Computed values

## hcp Ni in P63/mmc
SCAN results
volume per atom: 10.4 Å³/atom
experiment: Ni (Fm-3m): volume = 10.94 Å³/atom (293 K, diffraction)

## TiSiC2 in P63mc, -1.5% uniaxial strain along [0001]
LAK results
volume per atom: 11.8 Å³/atom

## CsNaCl₂ in R-3m, no. 166
r2SCAN results
volume per atom: 30.9 Å³/atom

## cubic perovskite potassium metaniobate
rSCAN results
volume per atom: 13.0 Å³/atom
experiment: KNbO3 (P4mm): volume = 12.98 Å³/atom (diffraction)

## cadmium aluminum selenide in Fd-3m, no. 227
PBE results
volume per atom: 23.5 Å³/atom
experiment: CdAl2Se4 (I-4): volume = 25.20 Å³/atom (diffraction)

## MgCoO₂ in R-3m, no. 166
SevenNet-l3i5 (machine-learned potential) results
volume per atom: 9.7 Å³/atom

## Cu in Fm-3m
PBE results
volume per atom: 11.9 Å³/atom
experiment: volume = 11.81 Å³/atom (diffraction)

## TaNbP2 in C2
PBE results
volume per atom: 16.0 Å³/atom

## Ta2V3CN4 in P3m1
PBE results
volume per atom: 9.7 Å³/atom

## Ta2VN3 in P-6
MACE-MPA-0 (machine-learned potential) results
volume per atom: 10.5 Å³/atom

## Cs₂AuTlI₆ in P4/mmm, no. 123
LDA results
volume per atom: 39.5 Å³/atom

## Sr₂RuSnO₆ in P4/mmm, no. 123
MACE-MPA-0 (machine-learned potential) results
volume per atom: 13.3 Å³/atom

## InGaAl₂O₆ in Cm, no. 8, -1% biaxial strain in the (010) plane
r2SCAN results
volume per atom: 10.7 Å³/atom

## CdMnTe₂ in Cm, no. 8
PBEsol results
volume per atom: 31.7 Å³/atom

## soda niter (NaNO₃), -0.75% biaxial strain in the (0001) plane
PBEsol results
volume per atom: 12.3 Å³/atom
experiment: unstrained NaNO3 (R-3c): volume = 12.48 Å³/atom (293 K, diffraction)

## TaNbCo₆ in P4/mmm, no. 123, -1% uniaxial strain along [100]
PBEsol results
volume per atom: 11.5 Å³/atom

## ZnPb₂WO₅ in P3m1, no. 156
rev-vdW-DF2 results
volume per atom: 15.3 Å³/atom

## PdAu3 in I4/mmm, +0.75% uniaxial strain along [001]
EAM (force field) results
volume per atom: 16.4 Å³/atom

## Sr₂TiTaSe₆ in P4/mmm, no. 123
SevenNet-l3i5 (machine-learned potential) results
volume per atom: 26.3 Å³/atom

## InScO₃ in P6₃/mmc, no. 194
PET-MAD-S 1.6 (machine-learned potential) results
volume per atom: 12.8 Å³/atom

## GaAl2 in P-3m1, +1.2% biaxial strain in the (0001) plane
LDA results
volume per atom: 16.1 Å³/atom

## Ga2InN3 in P63mc
PET-OMat-S (machine-learned potential) results
volume per atom: 13.2 Å³/atom

## CaBaHfZrO₆ in Pm, no. 6, +2% uniaxial strain along [100]
PBEsol results
volume per atom: 14.1 Å³/atom

## Li₂ZrMoO₄ in P-6m2, no. 187, -1.5% biaxial strain in the (0001) plane
MACE-MPA-0 (machine-learned potential) results
volume per atom: 10.5 Å³/atom

## W₄S₃Se₅ in Cm, no. 8, -0.75% biaxial strain in the (100) plane
PBE+D3(BJ) results
volume per atom: 18.7 Å³/atom

## NaInTe2 in I4/mcm, at 0.5 GPa
PBEsol results
volume per atom: 29.3 Å³/atom
experiment: NaInTe2 (I4/mcm) at ambient pressure: volume = 31.53 Å³/atom (diffraction)

## BaPbZr2O6 in Pmm2, +1.5% uniaxial strain along [001]
vdW-DF results
volume per atom: 15.7 Å³/atom

## SnSi₅ in P3m1, no. 156
GFN1-xTB (tight binding) results
volume per atom: 23.4 Å³/atom

## Sn₂SSe in R-3m, no. 166, at 2 GPa
PET-OMat-S (machine-learned potential) results
volume per atom: 25.4 Å³/atom

## Y₂ScAlO₆ in P4/mmm, no. 123, at 10 GPa
PET-OMat-S (machine-learned potential) results
volume per atom: 11.0 Å³/atom

## InCuO in Cmme, no. 67
PBE results
volume per atom: 18.7 Å³/atom

## ScPb₂BiS₆ in Fm-3m, no. 225
PET-OMAD-S (machine-learned potential) results
volume per atom: 24.9 Å³/atom